Bi₃Se₄ [R3̄m, #166] by r²SCAN => formation energy from the elements -0.3 eV/atom; vs measured: formation enthalpy -204.5 kJ/mol (powder, 298 K, EMF of concentration cells)
CsCuZrS₃ [Cmcm, #63] by r²SCAN => formation energy from the elements -1.5 eV/atom
LaPt [Cmcm] by r²SCAN => formation energy from the elements -1.3 eV/atom; vs measured: formation enthalpy -199 kJ/mol (298 K, high temperature calorimetry)
Bi₄O₇ [P1̄, #2] by r²SCAN+rVV10 => formation energy from the elements -1.3 eV/atom